pyrite-type iron diselenide
functional: r2SCAN
formation enthalpy: -0.27 eV atom⁻¹
measured: FeSe2 (Pnnm): formation enthalpy -109 kJ/mol (give or take 0.052, at 298 K)

Hf5CeSr24O36 (P-3), (11-20) facet
functional: r2SCAN
IP: 4.02 eV

Cd3Au (P6_3cm)
functional: r2SCAN+rVV10
V/N: 20.4 Å³/atom
measured: volume 20.38 Å³/atom (diffraction)

Ti3GaH (Pm-3m), (100) surface
functional: r2SCAN
surface energy: 1.96 J m⁻²

C2N2 (Pbca)
functional: r2SCAN
V/N: 17.6 Å³/atom

Nb2SrKO6 (P4/mmm)
functional: r2SCAN
remark: 53% if the elements aren't told apart
percentage of total facet area from the dominant form in the equilibrium morphology: 43 %

β-Nb2C (P-31m)
functional: PBEsol
bulk modulus B0: 256 GPa

Fe2Hf3Si3 (Cmcm)
functional: r2SCAN+rVV10
formation enthalpy: -0.72 eV atom⁻¹

La4N3S (R-3m)
functional: HSE06
mass density: 6.53 g/cc
formation energy with respect to competing phases: -3 meV atom⁻¹

ZrGeSb (P4/nmm)
functional: r2SCAN
remark: metallic, and in good metals electrons carry most of the heat
electronic thermal conductivity from the Wiedemann–Franz law at 300 K: 32.00 W m⁻¹ K⁻¹
average sound velocity vm: 3.58 km/s
highest acoustic velocity v_max over all propagation directions: 5.56 km/s
speed of the slowest acoustic mode in its slowest direction: 2.93 km/s
longitudinal acoustic impedance of the polycrystalline aggregate: 39.6 MRayl
Cahill minimum thermal conductivity κ_min at 300 K: 0.78 W m⁻¹ K⁻¹

MnGe2Se4 (Ama2)
functional: r2SCAN
maximum local magnetic moment: 4.27 μB
μ_0M_s: 0.00 T
magnetic energy difference ΔE = E_other − EFM (lowest-energy other order): -27 meV per magnetic atom

PrNiBi2 (P4/nmm), (001) surface
functional: r2SCAN
H2O adsorption energy (r2SCAN): -0.67 eV
NH3 adsorption energy (r2SCAN): -0.72 eV
H2O adsorption energy minus NH3 adsorption energy with the r2SCAN meta-GGA functional: 0.053 eV

Mo8AlGa7O32 (Fmm2)
functional: r2SCAN+U
V/N: 10.5 Å³/atom

C6H4O4N2 (P-1)
functional: r2SCAN+rVV10
hole self-trapping energy: 0.386 eV
hole polaron level above the VBM: 0.93 eV

Ag4Li9 (Fmm2)
functional: r2SCAN
formation enthalpy: -0.12 eV atom⁻¹

Mo3NaTe3 (P6_3/m)
functional: r2SCAN+rVV10
formation enthalpy: -0.49 eV atom⁻¹

Bi4SiSe7 (P-3m1)
functional: HSE06
calculated minimum direct band gap: 0.85 eV
calculated Eg^SOC: 0.26 eV

RuMnBaP2 (P4/nmm)
functional: r2SCAN
net spin moment: 0.00 μB per atom

Zn2Pt9Sb (P4/mmm), H_i center
functional: LDA
interstitial hydrogen binding energy: -0.03 eV
ΔV on adding one H atom: 3.4 Å3
H-induced change in net cell magnetic moment (one atom added): 0.00 μB

Cu9BaGe4 (I4/mcm)
functional: r2SCAN
formation enthalpy: -0.17 eV atom⁻¹

Ti2K6O7 (P2_1/c), (011) facet
functional: r2SCAN
surface energy: 0.43 J m⁻²

Nb2BN (Cmcm)
functional: r2SCAN
Wulff shape elongation: 1.02
flatness of the equilibrium crystal shape: 1.31
percentage of total facet area from the dominant form in the equilibrium morphology: 52 %
weighted surface energy γ̄ (Wulff shape): 2.13 J m⁻²
ΔEf (5 nm particle): -0.856 eV atom⁻¹
Wadell sphericity of the Wulff polyhedron: 0.86

AgIn3P2Se2 (P-4m2)
functional: r2SCAN+rVV10
shear elastic modulus: 20 GPa
modulus of elasticity in tension: 54 GPa

AuCsTe2Se (C2/c), (010) facet
functional: r2SCAN+rVV10
IP: 4.18 eV